Q: What does optB88-vdW give for the (110) tetragonal CrMn<sub>2</sub>Ni surface [P4/mmm] (8.2 Å film) (remark: doubtful)?
A: The vacuum work function is 4.71 eV.

Task: estimate the DFT-HSE06 result for a slab model of the (101) surface of Zr<sub>3</sub>Fe<sub>2</sub>Au (about 9 Å thick (on the ordered crystal's own axes), with Ru for the outermost Fe) (remark: doubtful).
Answer: vacuum work function 3.75 eV

Q: What does HISS give for the (10-10) surface of CrPdP [P-62m] (5.5 Å film)?
A: The vacuum work function is 4.31 eV.

Experiment gives IrSi (Pnma) a work function of 5.08 eV (photoemission in UHV).
Q: What does DFT-PBEsol give for the (010) monoclinic IrSi surface [P2<sub>1</sub>/c] (15.9 Å film)?
A: The vacuum work function is 4.79 eV.

Q: What does DFT-HSE06 give for a slab model of the (11-20) surface of Fe<sub>3</sub>CoNi (about 7 Å thick, with Al for the outermost Fe) (remark: doubtful)?
A: The vacuum work function is 4.20 eV.

Task: estimate the HISS result for the (100) tetragonal Fe<sub>3</sub>S surface [I-4] (8.9 Å film) (remark: doubtful).
Answer: vacuum work function 4.08 eV

Q: What does r²SCAN+SOC give for the (110) surface of Mg5AgIn4 [P4/mmm] (9.2 Å film)?
A: The vacuum work function is 3.99 eV.

Q: What does DFT-r2SCAN give for a slab model of the (110) surface of MnRhTe (about 11 Å thick (on the ordered crystal's own axes), with Cd for the outermost Mn)?
A: The vacuum work function is 4.42 eV.

Q: What does BEEF-vdW give for a (110) film of Ti3TaNb (about 10 Å thick (on the ordered crystal's own axes), with V for the outermost Nb)?
A: The vacuum work function is 3.78 eV.

Q: What does DFT-PBEsol give for the (110) monoclinic Ta<sub>4</sub>Nb<sub>2</sub>C<sub>5</sub> surface [C2/m] (13.5 Å film)?
A: The vacuum work function is 3.68 eV.

Task: estimate the DFT-HSE06 result for the (110) cubic ScAuCuGa surface [F-43m] (8.9 Å film).
Answer: vacuum work function 3.99 eV

Task: estimate the DFT-HSE06 result for the (110) cubic MgZrRuRh surface [F-43m] (6.7 Å film).
Answer: vacuum work function 4.28 eV